Simulation summary

In the lab, FeOF (P42/mnm) shows an ordered moment of 4.8 μB (for Fe, 4.2 K). r2SCAN+rVV10 gives FeOF [Pmmn] a largest local moment of 3.83 Bohr magnetons, a saturation magnetic polarisation Js of 0.00 T and a FM stabilisation energy against the most favourable competing order of -195 meV per magnetic atom.
HSE06 hybrid DFT predicts that GeRuO4 [No. 109] has a total magnetic moment per atom of 0.0 μB/atom.
r2SCAN meta-GGA gives YFeSnH [No. 129] a formation energy from the elements of -0.4 eV atom⁻¹.
r2SCAN+rVV10 predicts that PdGeSe [No. 216] has a calculated bandgap of 0.0 eV.
HSE06 hybrid DFT gives CaSiB2O6 [P1] a calculated bandgap of 7.1 eV.
In the lab, NaNbO3 (lueshite, Pbcm) shows a density of 4.44 g/cm³. DFT (PBE) gives NaNbO3 [Cmcm] a theoretical density of 4.47 g/cm3, a signed distance to the hull of all other phases (positive above) of 85 meV per atom and an energy of cohesion of 5.92 eV atom⁻¹.
r2SCAN+U predicts that BaV(BO3)2 [No. 148] has a largest local moment of 0.84 Bohr magnetons, a saturation magnetic polarisation Js of 0.10 T and a FM stabilisation energy against the most favourable competing order of 0.0 meV per magnetic atom.
r2SCAN, under hydrostatic pressure gives CsYMgTe2Se [No. 63] a bulk modulus K under hydrostatic loading of 20 GPa.
r2SCAN+U predicts that Na5Fe4(O2)(PO4)5 [No. 5] has a volume of 13 Å³ per atom.
r2SCAN meta-GGA predicts that Na2FeScS4 [No. 10] has a total magnetic moment per atom of 0.0 μB/atom.
HSE06 hybrid DFT gives LiFe2O3 [P-1] a total magnetic moment per atom of 0.0 μB/atom.
When Sb2S3 (Pnma) is measured, the volume is 24.22 Å³/atom (128 K, diffraction). r2SCAN+rVV10 predicts that Sb2S3 (diantimony trisulfide) [No. 11] has a volume of 26 Å³ per atom.
r2SCAN+U predicts that Cs2MgMnF6 [No. 123] has a calculated Eg^dir of 5.67 eV.
r2SCAN meta-GGA predicts that Au8In4Al7 [No. 6] has a total magnetic moment per atom of 0.0 μB/atom.
r2SCAN meta-GGA gives LuNi2Si2 [No. 139] a B0 of 153 GPa.
r2SCAN meta-GGA gives BaPd3Ga2 [No. 74] (ISPIN = 1) a volume of 19 Å³ per atom.
r2SCAN meta-GGA predicts that BaCd2P2 [No. 164] has a shear elastic modulus of 35 GPa and an E-modulus of 87 GPa.
When MnWO4 (P2/c) is measured, the volume is 11.58 Å³/atom (diffraction). r2SCAN+U predicts that hübnerite (manganese tungsten oxide) has a volume of 12 Å³ per atom.
r2SCAN meta-GGA gives SrHfF6 [Fm-3m] a total magnetic moment per atom of 0.0 μB/atom.
r2SCAN meta-GGA gives Mo4SiP3 [No. 187] a shear elastic modulus of 136 GPa and an E-modulus of 339 GPa.
r2SCAN+D3 predicts that ordered BiSeI0.5Cl0.5 [No. 11] has a total magnetic moment per atom of 0.0 μB/atom.
r2SCAN meta-GGA predicts that ordered KW1.5Mo1.5Se3 [No. 6] has a theoretical density of 7.00 g/cm3 and an energy of cohesion of 4.85 eV atom⁻¹.
r2SCAN+rVV10 gives CuHgTeBr [Pmma] a volume of 29 Å³ per atom.
r2SCAN meta-GGA predicts that Zr5N4Se4 [No. 10] has a volume of 18 Å³ per atom.
DFT (PBE) predicts that CaCu2O2 [No. 141] has a theoretical density of 4.86 g/cm3, a signed distance to the hull of all other phases (positive above) of 38 meV per atom and an energy of cohesion of 4.42 eV atom⁻¹.
r2SCAN meta-GGA predicts that K3Au5 [P63/mmc] has a theoretical density of 9.00 g/cm3, an energy of cohesion of 2.78 eV atom⁻¹ and a DOS at the Fermi level of 0.299 per eV per atom.
r2SCAN meta-GGA gives MnFe2Co [No. 216] a formation energy from the elements of 0.0 eV atom⁻¹.
HSEsol predicts that NbS4 [No. 12] (ISPIN = 1) has a volume of 25 Å³ per atom.
r2SCAN meta-GGA gives ZrMnAs2 [I-42d] a theoretical density of 4.68 g/cm3, a signed distance to the hull of all other phases (positive above) of 365 meV per atom and an energy of cohesion of 4.19 eV atom⁻¹.
As measured, MoO3 (orthorhombic alpha-MoO3, Pnma) has a smallest direct gap of 3.2 eV (nanostructure, diffuse reflectance spectroscopy). HSE06 hybrid DFT predicts that MoO3 (molybdic anhydride) [No. 6] has a calculated Eg^dir of 2.04 eV.
r2SCAN+rVV10 predicts that Na2BiSbSe4 [P2/m] (metal: Na) has a reduction potential vs. Na of 1.60 V, a Na capacity of the first reduction step of 39 mAh/g, a Vox vs. Na of 2.28 V and a Na capacity of the first oxidation step of 39 mAh/g.
an independent-particle absorption spectrum (r2SCAN+rVV10, shifted to HSE06's gap) gives Cs2Pb2O3 [R-3m] (gap: HSE06, wavelength: 589, thickness: 500) a calculated optical absorption edge minus bandgap of 0.03 eV, a spread in the absorption edge across light polarizations of 0.44 eV, a linear absorption coefficient at a wavelength of 589 nm of 2.19 per μm, a maximum theoretical power conversion efficiency (PCE) of a solar absorber layer 500 nm thick of 21.8 %, a refractive index n (λ = 589 nm) of 2.35 and a birefringence at a wavelength of 589 nm of 0.187.